r²SCAN run on PdS2 (palladium sulfide) [Pnnm], (100) biaxial strain, ε = +3.6% finished: density of states within about 0.2 eV of the Fermi level = 0.550 states/eV per atom, mean in-plane stress, positive in tension = 4.205 GPa
vdW-DF-cx run on MgCd3Ga5 [Fmm2], +1.2% shear strain between [100] and [001] finished: density of states within about 0.2 eV of the Fermi level = 0.362 states/eV per atom
HSE12 run on Sn2TeSe6 [P-31m] finished: computed smallest direct gap = 1.782 eV
CHGNet 0.3.0+D3(BJ) (machine-learned potential) run on CuAlS2 [Cm] finished: volume = 18 Å³ per atom; vs experimental value: CuAlS2 (I-42d): volume = 18.57 Å³/atom (diffraction)
PBEsol run on Cr2Pt9Cu intermetallic [I4/mmm], I4/mmm configuration, 67% heteroatomic pairs finished: magnetic moment = 0.4 μB per atom
HSE06 run on Si3GeC4 [Amm2], at 3 GPa finished: computed band gap = 2.8 eV
PET-MAD-S 1.6 (machine-learned potential) run on AuCu3 [P4/nmm] finished: elastic constant C44 = 68.29 GPa, Poisson's ratio (Hill average) = 0.408
rev-vdW-DF2 run on ZrSeTe [P3m1] finished: formation energy = -1.1 eV per atom
PBEsol run on cubic KTaO3, (110) biaxial strain, ε = -0.5% finished: energy relative to the unstrained cell = 0.922 meV/atom, mean in-plane stress, positive in tension = -2.079 GPa
r²SCAN run on Pt2SeO [P4/mmm] finished: density = 13.18 g/cm³, mean distance to the nearest neighbour = 2.443 Å, lattice constant a = 3.536 Å, lattice constant c = 4.887 Å, mean distance from the O site to its 6 nearest neighbours = 2.481 Å
PET-OMat-S (machine-learned potential) run on InGa5AsSb5 [P3m1] finished: formation energy = -0.2 eV per atom
HSE06 run on La3Cd4 intermetallic [Immm] finished: formation energy = -0.4 eV per atom
r²SCAN run on La3Y2AlO9 [P3m1] finished: computed smallest direct gap = 3.181 eV
PBEsol run on Rb2TlScCl6 (rubidium thallium scandium chloride) [P4/mmm] finished: formation energy = -1.7 eV per atom
r2SCAN-L run on LiZrCoSi (lithium zirconium cobalt silicide) [F-43m] finished: volume = 13 Å³ per atom
r2SCAN+rVV10 run on BiInTe3 (bismuth indium telluride) [R3m], lattice fixed to that of BiAsTe3 (remark: doubtful: the gap is so narrow that the bands may be crossed or inverted) finished: computed smallest direct gap = 1.061 eV